Formula, Symmetry, System, Theory, Remark, Maximum zone-center phonon frequency (no LO-TO splitting) [cm-1], observed
galena (PbS), Fm-3m, -, revPBE, doubtful: the differences between the cells may be largely numerical noise or rounding; without LO-TO splitting, 61, highest zone-centre phonon = 65 cm⁻¹ (at 300 K)
wurtzite GaN, P63mc, +2% uniaxial strain along [1-100], Stillinger-Weber (force field), without LO-TO splitting, 861, "unstrained GaN (P63mc): highest zone-centre phonon = 692 cm⁻¹ (300 K, inelastic x-ray scattering)"
Sn2CdMgO6, R3, 16 GPa, DFT-PBE, without LO-TO splitting, 675, -
In2Sb2PAs3, Pmm2, -, SevenNet-l3i5 (machine-learned potential), without LO-TO splitting, 215, -
arsenic triiodide (AsI3), R-3, 4 GPa, rev-vdW-DF2, without LO-TO splitting, 208, AsI3 (R-3) at ambient pressure: highest zone-centre phonon = 216 cm⁻¹ (solid-state vibrational spectra)
columbite-type tin dioxide, -, -, rigid-ion Morse (force field), without LO-TO splitting, 824, "SnO2 (rutile, P42/mnm): highest zone-centre phonon = 776 cm⁻¹ (single crystal, B2g, Raman)"
ZnHgBa2O4, P2, -, MACE-MPA-0 (machine-learned potential), without LO-TO splitting, 571, -
Pb2ZnS3, P3m1, -, DFT-PBE, without LO-TO splitting, 284, -
Al3PAs2, Imm2, 6 GPa, DFT-PBEsol, without LO-TO splitting, 457, -
CdZn3S3Se, P3m1, -, PET-MAD-S 1.6+D3(BJ) (machine-learned potential), without LO-TO splitting, 345, -
MgCd3S3Se, R3m, -, DFT-PBEsol, without LO-TO splitting, 327, -
alumina (Al2O3), R3m, -, PET-OMat-S+D3(BJ) (machine-learned potential), without LO-TO splitting, 857, "Al2O3 (corundum, R-3c): highest zone-centre phonon = 751 cm⁻¹ (ceramic, Raman backscattering)"
Pb3SSe2, P-3m1, -, DFT (LDA), without LO-TO splitting, 206, -
γ-indium monoselenide, R3m, (0001) plane strained biaxially by +1%, PBE+D3(BJ), without LO-TO splitting, 218, "unstrained InSe (γ (3R), R3m): highest zone-centre phonon = 225 cm⁻¹ (single crystal, A1 nonpolar mode, Raman scattering)"
Al2NP, R3m, +1.6% uniaxial strain along [1-100], DFT (r2SCAN), without LO-TO splitting, 657, -
CdO, F-43m, -0.75% biaxial strain in the (001) plane, DFT-PBEsol, without LO-TO splitting, 345, "unstrained CdO (rocksalt, Fm-3m): highest zone-centre phonon = 262 cm⁻¹ (infrared measurements)"
WMoO6, P4mm, -, DFT-PBE, without LO-TO splitting, 985, -
IrRuGeSi, P4mm, (001) plane strained biaxially by -0.5%, DFT-PBEsol, without LO-TO splitting, 398, -
Au3CsO2, P-3m1, lattice parameters set to CsAg3O2 values, DFT-PBE, without LO-TO splitting, 515, -
copper monotelluride (CuTe), -, "2D sheet, +1.5% in-plane biaxial strain", PBE+D3, without LO-TO splitting, 196, -
hexagonal gallium phosphide, -, +2.4% strain applied along the [11-20] axis, DFT-PBE, without LO-TO splitting, 352, "unstrained GaP (zincblende, F-43m): highest zone-centre phonon = 365 cm⁻¹ (quoted experimental phonon frequency)"
alpha-cesium chloride, Pm-3m, -, DFT-PBEsol, without LO-TO splitting, 93, "CsCl (Pm-3m): highest zone-centre phonon = 101 cm⁻¹ (film, far-infrared transmission)"
Ga2Al2P3As, Pm, +1.2% biaxial strain in the (100) plane, DFT-PBEsol, without LO-TO splitting, 418, -
tin monoxide (SnO), Pmn2_1, (010) plane strained biaxially by -1%, r²SCAN+rVV10, without LO-TO splitting, 526, -
AlGaP2, P3m1, -, DFT-PBE, without LO-TO splitting, 435, -
InPdAu, F-43m, -, DFT-PBEsol, without LO-TO splitting, 162, -
Rb2Mg2SbBi, P4mm, -1% strain applied along the [001] axis, DFT-PBE, without LO-TO splitting, 243, -
Cd2SSe, R-3m, -, MACE-MPA-0 (machine-learned potential), without LO-TO splitting, 202, -
SnGe2TiO8, Cmm2, -, rigid-ion Morse (force field), without LO-TO splitting, 927, -
CsRb3F2Br2, I4/mmm, -, SevenNet-0 (machine-learned potential), without LO-TO splitting, 127, -
Ba2ZnN2, I4/mmm, -1% biaxial strain in the (100) plane, DFT-PBEsol, without LO-TO splitting, 656, -
InAl2N3, P3m1, -, DFT (r2SCAN), without LO-TO splitting, 801, -